formula & space group & case & method & remark & result & experiment \\
\hline
GaIn3P4 & Pmm2 & (001)-plane biaxial strain: +3% & DFT (PBEsol) & - & longest In bond length in the first coordination shell 2.585 Å; (001) out-of-plane strain -3.271 % & - \\
niobium arsenide (NbAs) & I41md & - & DFT (PBEsol) & - & C44 77.01 GPa; Hill-averaged Poisson ratio 0.283; longitudinal wave velocity of the polycrystalline aggregate 6.077 km/s; transverse elastic wave velocity in the polycrystal 3.344 km/s; Debye temperature from elastic wave velocities 429.0 K & Debye temperature 450 K (Weyl semimetal phase, single crystal, calorimetric, thermal relaxation calorimetry) \\
AlAgPtRu2 & I4mm & - & DFT (PBE) & - & density of states within about 0.2 eV of the Fermi energy 1.182 states/eV per atom & - \\
indium monoselenide (InSe) & - & atomically thin sheet & r2SCAN meta-GGA & - & theoretical band gap 2.0 eV & - \\
GeSiC2 & P-6m2 & +1% uniaxial strain parallel to [0001] & vdW-DF-cx & - & hole eff. mass (directional harmonic avg.) 0.473 m₀ & - \\
Cu3Pt & C2/m & (100)-plane biaxial strain: -0.75% & MEAM (force field) & - & strain energy per atom 1.246 meV atom⁻¹; half-trace of the in-plane stress tensor (compression negative) -2.129 GPa & - \\
TlCsBr3 & Pm-3m & +3% strain along [110], no Poisson relaxation & DFT (PBE) & - & average distance from each atom to its closest neighbor 3.198 Å; shortest Cs–X distance (X in the first shell) 4.154 Å; longest Cs bond length in the first coordination shell 4.279 Å & - \\
germanium (Ge) & - & atomically thin sheet & GFN1-xTB (tight binding) & - & density of states within about 0.2 eV of the Fermi energy 0.080 states/eV per atom; mean in-plane stiffness (2D Young's modulus) 48.68 N/m & - \\
InAlO3 & R3c & - & AM05 & - & effective mass of electrons 0.29 m₀ & - \\
Zr2Se3Te & P-3m1 & - & PBE+D3(BJ) & doubtful & average volume per atom 25 Å³ per atom & - \\
Sn2TiZrS8 & P2/m & (001)-plane biaxial strain: +1.6% & PBE+D3(BJ) & - & cell length a 6.430 Å; b 3.642 Å; lattice parameter c 11.15 Å; crystallographic density D_x 4.027 g/cm^3; average distance from each atom to its closest neighbor 2.524 Å; shortest S–X distance (X in the first shell) 2.466 Å & - \\
sphalerite zinc telluride & - & - & r2SCAN meta-GGA & - & hole eff. mass (directional harmonic avg.) 0.228 m₀ & hole mass 0.6 m_e (zinc blende, single value) \\
Co6PtFe & P4/mmm & - & MACE-MPA-0 (machine-learned potential) & - & average volume per atom 12 Å³ per atom & - \\
AlGaP2 & P3m1 & - & revPBE & - & min. optical phonon freq. at Γ (imag. as negative) 92.08 1/cm & - \\
Al3Ni3Zr2Y & Imm2 & - & MACE-MPA-0 (machine-learned potential) & - & average volume per atom 17 Å³ per atom & - \\
ZnPbS2 & P3m1 & - & MACE-MPA-0 (machine-learned potential) & doubtful: it includes the strain energy of another functional's geometry & heat of formation -0.5 eV atom⁻¹ & - \\
ReMoS3Se & P3m1 & (0001)-plane biaxial strain: -1% & PBE+D3(BJ) & - & average volume per atom 17 Å³ per atom & - \\
Y2LuLaO6 & Pm & - & LAK & - & hole eff. mass (directional harmonic avg.) 1.224 m₀ & - \\
TiZrBa2O6 & P4/mmm & - & r2SCAN+SOC & doubtful & hole eff. mass (directional harmonic avg.) 1.357 m₀ & - \\
AlGaN2 & P3m1 & (0001)-plane biaxial strain: -2% & HSE06@PBE & - & theoretical band gap 3.9 eV & - \\
NaCl-type gallium phosphide & - & - & optB88-vdW & - & average volume per atom 18 Å³ per atom & GaP (F-43m): volume 20.24 Å³/atom (diffraction) \\
WP2 & C2/m & +1% uniaxial strain along [001] & PET-OMAD-S (machine-learned potential) & - & average volume per atom 15 Å³ per atom & unstrained WP2 (C2/m): volume 14.60 Å³/atom (diffraction) \\
Co15Mn4Dy5B6 & P6/mmm & - & DFT (PBE) & - & heat of formation -0.4 eV atom⁻¹ & - \\
NiCo2As & I-4 & - & DFT (PBE) & - & heat of formation -0.1 eV atom⁻¹ & - \\